PBE+D3(BJ) run on MoVS3Se in P3m1, no. 156, -0.75% uniaxial strain along [1-100] finished: net magnetization = 0.14 μ_B/atom
vdW-DF run on TaNb5Mo6Al4 in C2, no. 5, +2.4% biaxial strain in the (001) plane, other dimensions held (remark: doubtful) finished: density of states N(E) averaged over approximately EF ± 0.4 eV = 0.894 states/eV per atom
MACE-MPA-0+D3(BJ) (machine-learned potential) run on MgZnSi2O6 in R3 finished: mean atomic volume = 9.0 Å3/atom
DFT-PBE run on 2H-gold, +1.6% biaxial strain in the (11-20) plane finished: lattice constant a = 2.938 Å, unit-cell edge length c = 4.951 Å, density = 18.07 g/cc, mean nearest-neighbour distance = 2.845 Å, shortest Au–X distance (X in the first shell) = 2.845 Å, first-shell Au bond distance (max.) = 3.001 Å [observed: unstrained Au (P63/mmc): a = 2.9, c = 4.88 Å (diffraction); unstrained Au (ccp, Fm-3m): density 19.32 g/cm³ (293 K)]
DFT-PBE run on Pb2HfTiO6 in P4mm, no. 99 (remark: doubtful) finished: electron effective mass = 0.94 m0
PET-MAD-S 1.6+D3(BJ) (machine-learned potential) run on In3GaSe4 in Pm, no. 6 finished: lowest Γ-point phonon frequency excluding acoustic modes (imaginary reported as negative) = 40.27 1/cm
MACE-MPA-0 (machine-learned potential) run on Ni2Au3Al3 in P4mm, no. 99 (remark: without LO-TO splitting) finished: highest-frequency Γ mode without LO–TO splitting = 328 1/cm
EAM (force field) run on MoNi in P-6m2 finished: mean atomic volume = 14.3 Å3/atom
DFT-PBEsol run on body-centered cubic vanadium finished: compression modulus = 199 GPa [observed: bulk modulus 155.6 GPa (cubic, single crystal, 300 K, from single-crystal elastic constants)]
DFT-PBEsol run on Sc2InGa3N6 in Pm, no. 6, +1% biaxial strain in the (001) plane finished: energy difference ΔE with respect to the unstrained lattice = 2.898 meV per atom, avg. in-plane stress (+ = tension) = 4.545 GPa
PET-OMat-S (machine-learned potential) run on Ti2RhAl in P4/mmm, no. 123 finished: mean atomic volume = 15.6 Å3/atom
PW91 run on willemite-II silicon nitride in I-43d, no. 220, -1.5% biaxial strain in the (001) plane finished: calculated Eg^dir = 4.258 eV [observed: unstrained Si3N4 (Fd-3m): band gap 5.05 eV]
HSEsol run on CdZn5O6 in P3m1, no. 156 finished: calculated Eg^dir = 1.614 eV
DFT-PBE run on TiCoNiAl in P4mm, no. 99 finished: density of states N(E) averaged over approximately EF ± 0.2 eV = 0.975 states/eV per atom, average electron speed at the Fermi level = 2.573 10⁵ m/s
DFT (r2SCAN) run on InAlN2 in P3m1 finished: mean atomic volume = 12.9 Å3/atom
PBE0@PBE run on GaAlN2 in P3m1, no. 156, P3m1 order with 50% unlike pairs finished: calculated band gap = 4.66 eV
PET-OMat-S (machine-learned potential) run on Ti2MoN3 in Immm, no. 71 finished: compression modulus = 278 GPa
DFT-PBEsol run on CdZnAl4O8 in F-43m, no. 216 finished: mean atomic volume = 10.0 Å3/atom
DFT-PBEsol run on BeSc2P2Se in P-6m2, no. 187 finished: mean atomic volume = 21.7 Å3/atom
PET-OMat-S (machine-learned potential) run on SnO2 (tin dioxide) in I4/m, no. 87, +0.8% uniaxial strain along [001] finished: mean atomic volume = 15.8 Å3/atom [observed: unstrained SnO2 (P42/mnm): volume 11.92 Å³/atom (diffraction)]
DFT (LDA) run on ScIn2GaO6 in R3, no. 146 finished: electron effective mass = 0.26 m0
PET-MAD-S 1.6 (machine-learned potential) run on LiHF2 (lithium bifluoride) in P4/mmm, no. 123 finished: ΔHf = -0.57 eV/atom [observed: LiHF2 (R-3m): formation enthalpy -945.3 kJ/mol (298 K)]
DFT-PBE run on PtPb4 in P4/nbm, no. 125, at 4.5 GPa finished: calculated band gap = 0.00 eV [observed: PtPb4 (tetragonal, related to C16, P4/nbm) at ambient pressure: band gap 0 eV (a metal, no gap)]
DFT-PBE run on GeSi9 in I-4, no. 82 finished: mean atomic volume = 20.7 Å3/atom
DFT (r2SCAN) run on W3HfS4Se4 in P-6m2, no. 187 (remark: doubtful: it includes the strain energy of another functional's geometry) finished: ΔHf = -0.88 eV/atom
PET-OMat-S (machine-learned potential) run on In4AlP5 in R3m, no. 160, +1.2% biaxial strain in the (10-10) plane finished: mean atomic volume = 25.6 Å3/atom
HSEsol run on Sc3Ga2AlN6 in Cm, at 16 GPa finished: calculated band gap = 2.99 eV
DFT (LDA) run on HfTaNb2N4 in Pmm2, no. 25, -1.5% biaxial strain in the (001) plane, other dimensions held (remark: doubtful) finished: energy difference ΔE with respect to the unstrained lattice = 12.93 meV per atom
DFT (r2SCAN) run on Ga4AsSb3 in Cm, no. 8, at 0.5 GPa finished: mean atomic volume = 27.0 Å3/atom
DFT-PBE run on LaYO3 (lanthanum yttrium oxide) in P-3m1, no. 164 (remark: without LO-TO splitting) finished: highest-frequency Γ mode without LO–TO splitting = 528 1/cm
PBE+D3(BJ) run on TaSe2 in P63/mmc finished: ρ0λ along c = 85.95 10⁻¹⁶ Ω m²
DFT (r2SCAN) run on MnCoNi2 in Pmmm, -2.4% biaxial strain in the (001) plane (remark: not the ground state) finished: net magnetization = 1.67 μ_B/atom